DFT results

r2SCAN+rVV10 run on Ge3Te2Br2 (space group R-3m) finished: electron effective mass m* = 0.41 m0
r²SCAN run on Li6AlSn (space group #123) finished: spectral width of the transparent region above the lowest plasmon frequency = 0.05 eV, bandwidth of hyperbolic dispersion = 0.00 eV, C* (CIE L*C*h) = 49, CIE L* = 69, CIELAB red–green component = 47, CIELAB yellow-blue coordinate b* = 11
r2SCAN+rVV10 run on potassium disilicate (K2Si2O5) (space group #173) finished: D_calc = 2.38 g cm⁻³, atomisation energy per atom = 5.61 eV/atom; vs experimental value: K2Si2O5 (orthorhombic): density 2.46 g/cm³
HSE run on Al2O3 (space group Cmc21) finished: mean atomic volume = 13.2 Å³/atom; vs experimental value: Al2O3 (R-3c): volume 8.50 Å³/atom (diffraction)
r²SCAN run on Hf2Nb3Ag (space group #123) finished: mean atomic volume = 19.2 Å³/atom
r²SCAN run on RbTiF5 (space group #12) finished: D_calc = 3.49 g cm⁻³, formation energy ΔEcp relative to the most competing phases = 44 meV/atom, atomisation energy per atom = 4.96 eV/atom
DD-RSH-CAM with spin-orbit coupling run on BaZn2P2 (space group Pnma) finished: calculated energy gap = 1.00 eV
r2SCAN+rVV10 run on Ti2Mo3Si3 (space group I4/m) finished: magnetic moment per atom = 0.00 μB/atom